Simulation summary

Cu2Y4Te3(01-13) surface (P-3m1) by r2SCAN => workfunction 3.0 eV
BiY2O2 (I4/mmm) by r2SCAN => magnetization M 0.0 μB per atom
Zr16N17(0001) surface (R-3m) by r2SCAN => H2O adsorption energy ΔE_ads in the molecular state from r2SCAN -0.40 eV
Mo2Ta5As2 (I4/mmm) by r2SCAN+rVV10 => magnetization M 0.0 μB per atom
OsSi (Pm-3m) by r2SCAN => shear modulus G 142 GPa, Young's modulus of elasticity 372 GPa
Ge24PN31 (R3m) by r2SCANh => theoretical band gap in the presence of spin-orbit coupling 2.31 eV, crystal density 6.52 g/cm³, E_compound − E_competing phases 192 meV per atom
hexagonal Bi2Ge2Te5 (P-3m1) by rev-vdW-DF2 => formation enthalpy -0.2 eV/atom [experiment: formation enthalpy = -210 kJ/mol (powder, 298 K, EMF of concentration cells)]
Sn8TlLi6Br24 (P-1) by HSEsol => theoretical band gap 2.3 eV
FeMnSi2N4 (Pc) by r2SCAN => maximum atomic magnetic moment μ_max 3.85 Bohr magnetons, μ0M 0.14 T, magnetic energy difference ΔE = E_other − EFM (lowest-energy other order) -236 meV per magnetic atom
Ag2Y7CaGeSi6As3(10-1) surface (Cm) by r2SCAN => specific surface energy 1.1 J/m²
CoMn2V3O8 (R-3m) by r2SCAN => formation enthalpy -2.3 eV/atom
Sc8C3N12 (P-31m) by HSEsol => magnetization M 0.0 μB per atom
Tm3NdS6(100) surface (P21/m) by r2SCAN => specific surface energy 0.9 J/m²
BiSi3Te6 (C2/m) by r2SCAN+rVV10 => shear modulus G 11 GPa, Young's modulus of elasticity 29 GPa
lanthanum indium oxide (LaInO3) (R-3) by HSE06 => formation enthalpy -2.5 eV/atom
Ti2FeNi13Zn8Ga2Al4 (Amm2) by r2SCAN => atomic volume 12 Å3/atom
CaGe2O5 (Cmce) by r2SCAN => atomic volume 11 Å3/atom [experiment: CaGe2O5 (P1): volume = 11.28 Å³/atom (diffraction)]
Hf2LiN3 (C2/m) by r2SCANh => theoretical direct band gap 1.92 eV, theoretical band gap in the presence of spin-orbit coupling 1.53 eV, crystal density 9.93 g/cm³, E_compound − E_competing phases 46 meV per atom
CdBe3Te4 (Pmn21) by r2SCAN+rVV10 => formation enthalpy -0.4 eV/atom
Mn2HoO4 (P2/m) by r2SCAN+U => crystal density 6.35 g/cm³, E_compound − E_competing phases 38 meV per atom
ZnIrSr(001) surface (Cmcm) by r2SCAN => specific surface energy 0.8 J/m²
PtSb2P6O22 (R-3) by HSE06 => theoretical direct band gap 2.64 eV
La2GaSe (Cmcm) by r2SCAN => atomic volume 29 Å3/atom
Pd2KRb3Te2O10 (P21/m) by r2SCAN => formation enthalpy -1.3 eV/atom